First-principles data

triclinic AgBiTa4O12 (space group P-1) / WC (remark: doubtful: it includes the strain energy of another functional's geometry) / formation energy -2.28 eV per atom
orthorhombic MoTa2NbC4 (space group Pmm2), P = 5 GPa / rev-vdW-DF2 / density of states within about 0.2 eV of the Fermi level 0.611 states/eV per atom
orthorhombic NaFeZr2O6 (space group Amm2) / PBEsol (remark: not the ground state; doubtful) / hole mass (harmonic mean over directions) 2.102 m_e
cubic Cd3Zn (space group Pm-3m) / TPSS / volume 19.8 Å³ per atom
rhombohedral SrAsFeMnO6 (space group R3) / PET-OMat-S (machine-learned potential) (remark: not the ground state) / bulk modulus 94 GPa
tetragonal Ti3TaNb4Ru8 (space group P4mm), P = 16 GPa / LDA (VWN) / density of states within about 0.4 eV of the Fermi level 0.741 states/eV per atom
rhombohedral Al2S3 (space group R-3c), +1.5% isotropic strain within the (0001) plane / PBE (remark: without LO-TO splitting) / highest zone-center phonon frequency 384 cm⁻¹
WMoP2I2 (space group Pmc21), -1% uniaxial strain along [001] / r²SCAN+D3(BJ) / calculated band gap 0.00 eV
GeSi2 (space group P3m1), -3% uniaxial strain along [0001], other dimensions held / WC / calculated band gap 0.19 eV
rhombohedral perovskite KNbO3, +2% isotropic strain within the (0001) plane / PBEsol / hole mass (harmonic mean over directions) 1.574 m_e / energy relative to the unstrained cell 9.277 meV/atom / mean in-plane stress, positive in tension 5.561 GPa
tetragonal PbGe3 (space group P-4m2) / SevenNet-l3i5 (machine-learned potential) / elastic constant C44 14.92 GPa / Poisson's ratio (Hill average) 0.374 / longitudinal speed of sound in a polycrystal 3.310 km/s / transverse speed of sound in a polycrystal 1.485 km/s / elastic Debye temperature 163.6 K
rhombohedral AuCu6 (space group R-3m) / GFN1-xTB (tight binding) / elastic constant C44 16.77 GPa / Poisson's ratio (Hill average) 0.402 / longitudinal speed of sound in a polycrystal 3.304 km/s / transverse speed of sound in a polycrystal 1.337 km/s / elastic Debye temperature 183.1 K
rhombohedral LaScB2S6 (space group R-3) / HSE06 / calculated band gap 3.02 eV
low-temperature argyrodite Ag8SnSe6, -1.5% isotropic strain within the (001) plane / r2SCAN / energy relative to the unstrained cell 1.519 meV/atom / mean in-plane stress, positive in tension -0.671 GPa
tetragonal Sc2MnAlO6 (space group P4/mmm), P = 8 GPa / PBEsol / density of states within about 0.2 eV of the Fermi level 0.287 states/eV per atom / spin polarisation near the Fermi level -65.09 % / largest spin moment on one atom 1.817 μB
rhombohedral AgAl (space group R-3m) / PW91 / density of states within about 0.2 eV of the Fermi level 0.338 states/eV per atom / mean Fermi velocity 10.26 10⁵ m/s
HfTa2NbN4 (space group Cmmm) / PBE / density of states within about 0.2 eV of the Fermi level 0.385 states/eV per atom
rhombohedral ZnBi2Te4 (space group R-3m) / LDA / formation energy -0.17 eV per atom
hexagonal Mn3Ni3AsP2 (space group P-6) / r2SCAN (remark: not the ground state) / density of states within about 0.2 eV of the Fermi level 0.578 states/eV per atom / spin polarisation near the Fermi level -18.51 % / largest spin moment on one atom 3.286 μB
orthorhombic In3PSb2 (space group Imm2) / PBEsol (remark: without LO-TO splitting) / highest zone-center phonon frequency 300 cm⁻¹
monoclinic WMo3N4 (space group C2/m) / optB88-vdW (remark: doubtful: it includes the strain energy of another functional's geometry) / formation energy -0.59 eV per atom
trigonal Sn2S2SeTe (space group P3m1) / PBE+D3 / bulk modulus 29 GPa
rhombohedral In4P2NSb (space group R3m) / PBEsol / density of states within about 0.2 eV of the Fermi level 0.128 states/eV per atom
rutile TiO2 (space group P42/mnm) / LDA / bulk modulus 247 GPa [lab value: bulk modulus = 213.6 GPa (rutile, single crystal, 298 K, isothermal, ultrasonic)]
rhombohedral NbSiC2 (space group R3m), sheared by +6.75% between the [1-100] and [11-20] axes / r2SCAN / calculated band gap 0.00 eV
tetragonal CsGaF4 (space group I-4m2) / PBE / calculated smallest direct gap 5.616 eV
cubic MoCo2Al (space group Fm-3m) / LDA / volume 11.9 Å³ per atom
AlInO3 (space group R3c) / LAK (remark: doubtful: it includes the strain energy of another functional's geometry) / formation energy -2.60 eV per atom
Ca2NiAl3O8 (space group P21) / PBE+U / volume 13.4 Å³ per atom
MgZnO2 (space group P-4m2), +1% biaxial strain in the (001) plane, other dimensions held / rigid-ion Morse (force field) / lowest optical phonon at the zone centre (negative if imaginary) 202.2 cm⁻¹
monoclinic HfCl4 (space group P2/c) / optB88-vdW / volume 26.4 Å³ per atom [lab value: volume = 27.35 Å³/atom (diffraction)]
B2AlAs3 (space group Imm2) / PBE / hole mass (harmonic mean over directions) 0.240 m_e